First-principles data

In experiments on LaNbO4 (C2/c), the volume is 13.95 Å³/atom (diffraction). According to PBEsol, fergusonite LaNbO4 [C2/c] has a volume of 13.6 Å³/atom.
At the PBEsol level, Ge3S4Se4Si [P1, #1] shows a volume of 24.9 Å³/atom.
When CdTe (F-43m) is measured, the volume is 34.01 Å³/atom (diffraction). At the mBEEF level, CdTe shows a volume of 35.4 Å³/atom.
At the MACE-MPA-0 (machine-learned potential) level, CsHPd2 [Fd-3m, #227] shows a volume of 19.3 Å³/atom.
At the r2SCAN level, Ge2Rh2Ti [I4/mmm, #139] (+3% biaxial strain in the (001) plane) shows a volume of 16.4 Å³/atom.
At the PBEsol level, InGaTe [P3m1] (-2% uniaxial strain along [0001]) shows a volume of 26.3 Å³/atom.
At the PBEsol level, Ba2I2MgS2 [I4/mmm, #139] shows a volume of 30.7 Å³/atom.
According to r2SCAN+D3(BJ), AsClSe [P6_3mc, #186] has a volume of 23.9 Å³/atom.
At the GAM level, VMoN [Imma] shows a volume of 11.2 Å³/atom.
At the r2SCANh level, As4Ge2HgMg [I-4, #82] (-1.2% uniaxial strain along [001]) shows a volume of 24.7 Å³/atom.
Experimentally, unstrained AgCNS (Pnnm) has a volume of 20.16 Å³/atom (diffraction). At the MACE-MPA-0+D3(BJ) (machine-learned potential) level, orthorhombic AgCNS (-1% biaxial strain in the (001) plane) shows a volume of 20.1 Å³/atom.
At the r2SCAN level, Sr3NiO4 [R-3c] shows a volume of 15.4 Å³/atom.